Si5Ge4Sn in Imm2, at 2 GPa; evGW0@r2SCAN; calculated smallest direct gap: 0.562 eV
AlInPSb in P$\bar{4}$m2; DFT-PBEsol (remark: doubtful: the gap is so narrow that the bands may be crossed or inverted); calculated smallest direct gap: 0.135 eV
CuNaBrI in P3m1; QSGW; calculated smallest direct gap: 4.315 eV
CaScCuS3 in Cmcm; DFT (r2SCAN); calculated smallest direct gap: 1.350 eV
C$_2$F$_3$N in Cmc2$_1$, external pressure of 3 GPa; TASK; calculated smallest direct gap: 8.225 eV
beta-cristobalite silicon dioxide in I$\bar{4}$2d, biaxially strained by +2.4% in the (100) plane; DD-r2SCANH; calculated smallest direct gap: 10.36 eV; vs measured: unstrained SiO2 (P42/mnm): optical gap 8.75 eV (single crystal, 290 K, optical absorption threshold)
Cd$_2$Pb$_4$O$_4$BrCl$_3$ in P1, biaxially strained by -1.5% in the (010) plane; DSH; calculated smallest direct gap: 4.288 eV
C$_6$H$_{11}$NO$_2$ in P$\bar{1}$, +0.5% axial strain in the [010] direction; r2SCANh (remark: doubtful: a label or description may not fit the structure that was computed); calculated smallest direct gap: 6.274 eV
HfCdCu$_2$Se$_4$ in I$\bar{4}$2m; optB88-vdW; calculated smallest direct gap: 0.994 eV
caesium hexafluorobromate (CsBrF$_6$) in R$\bar{3}$m, -1.5% axial strain in the [0001] direction; DFT (r2SCAN); calculated smallest direct gap: 4.227 eV
AlGa$_2$P$_3$ in P3m1; HSE06@PBE; calculated smallest direct gap: 2.622 eV
AsN$_2$F$_5$ in Immm; rev-vdW-DF2 (remark: doubtful: two programs disagree under rev-vdW-DF2); calculated smallest direct gap: 3.849 eV